Simulation summary

CdLi2Se4Si (space group I-4, tetragonal) by r2SCAN => cell volume per atom 24.3 A^3/atom
MnNi (space group R-3m, rhombohedral) by SCAN+rVV10 => cell volume per atom 11.8 A^3/atom [expt.: MnNi (P4/mmm): volume 11.89 Å³/atom (diffraction)]
MgN2SrZn (space group I4mm, tetragonal) by HSE06 => cell volume per atom 16.2 A^3/atom
Ag2Zn3Al (space group R-3m) by PET-MAD-S 1.6 (machine-learned potential) => cell volume per atom 15.4 A^3/atom
ScSb (space group P63/mmc) by PET-OMat-S (machine-learned potential) => cell volume per atom 26.2 A^3/atom [expt.: ScSb (Fm-3m): volume 25.14 Å³/atom (diffraction)]
RbICl2 (rubidium dichloroiodate) (space group P63/mmc, hexagonal) by PBEsol+D3(BJ) => cell volume per atom 42.6 A^3/atom
OsTi (space group R-3m, rhombohedral) by LDA => cell volume per atom 14.0 A^3/atom [expt.: OsTi (Pm-3m): volume 14.47 Å³/atom (diffraction)]
Ge2H3KO5 (space group P1, triclinic) by PBEsol => cell volume per atom 14.7 A^3/atom
SrSbBiO6 (space group P312), -3% uniaxial strain along [11-20] by r2SCAN => cell volume per atom 15.2 A^3/atom
ilmenite-type ZnGeO3 (space group R-3), +3% biaxial strain in the (11-20) plane by PBEsol (remark: doubtful: a label or description may not fit the structure that was computed) => cell volume per atom 10.3 A^3/atom
MgSi2YZn (space group Pmmm, orthorhombic) by PBEsol => cell volume per atom 18.2 A^3/atom
PbSSeSn2Te (space group I4mm, tetragonal) by GAM => cell volume per atom 33.3 A^3/atom